Benchmark for LiZr2(PO4)3 (P21/c)

Volume
- experiment: 13.55 Å³/atom (diffraction)
- calculated, r2SCAN+rVV10: 13.53 Å³/atom
- calculated, r²SCAN: 13.71 Å³/atom